* Ti4C2ON in R-3m: r²SCAN V/N 9.9 Å³/atom
* Ba8W16SiO51(TeO3)7 in Cm, No. 8: r²SCAN V/N 14.7 Å³/atom
* CaGeSe2 in R-3m: r²SCAN+rVV10 V/N 24.2 Å³/atom
* La5B2N6 in C2/m, No. 12: r²SCAN V/N 15.6 Å³/atom [experiment: volume 15.60 Å³/atom (diffraction)]
* L12 ZrRh3, treated as non-magnetic: r²SCAN V/N 15.2 Å³/atom [experiment: ZrRh3 (Pm-3m): volume 15.14 Å³/atom (diffraction)]
* Dy2MgZrO6 in P21/c, No. 14: r²SCAN V/N 12.2 Å³/atom
* MoOsZn4 in F-43m, No. 216: r²SCAN V/N 13.3 Å³/atom
* TmNb2Fe9 in R-3m, No. 166: r²SCAN V/N 13.9 Å³/atom
* Ti4AlGe7 in I-4m2, No. 119: r²SCAN+rVV10 V/N 15.8 Å³/atom
* MgW2O6 in Pmn21: r²SCAN+U+rVV10 V/N 11.4 Å³/atom
* Pt2In3 in P-3m1, No. 164: r²SCAN V/N 20.1 Å³/atom
* MgInGaS4 in P4122: r²SCAN+rVV10 V/N 20.3 Å³/atom
* Cd2ZnSe2S in Cmc21: r²SCAN V/N 25.4 Å³/atom
* Ta2Pd9Ag in I4/mmm: r²SCAN V/N 15.3 Å³/atom
* Mg5Al7O16 in P2/m, No. 10: r²SCAN V/N 9.6 Å³/atom
* Nb3Te4 in P63/m, No. 176: r²SCAN V/N 26.5 Å³/atom [experiment: volume 25.69 Å³/atom (diffraction)]
* PuAg2 in P6/mmm, No. 191: r²SCAN V/N 21.3 Å³/atom
* MgB2O4 in Pbcn, No. 60: r²SCAN V/N 9.7 Å³/atom
* FeGa2S4 in P-3m1: vdW-DF-cx V/N 18.5 Å³/atom [experiment: volume 19.91 Å³/atom (diffraction)]
* Mo16FeNi31 in Fmm2, no spin: r²SCAN V/N 12.0 Å³/atom
* CdGa4Sb4Se in Imm2, No. 44: HSE06+D3 V/N 27.6 Å³/atom
* PrMg in Pm-3m: r²SCAN V/N 30.1 Å³/atom [experiment: volume 29.14 Å³/atom (diffraction)]
* MgCu3 in Pmmn, No. 59: r²SCAN V/N 13.0 Å³/atom
* WMo in Fd-3m: MS2 V/N 15.5 Å³/atom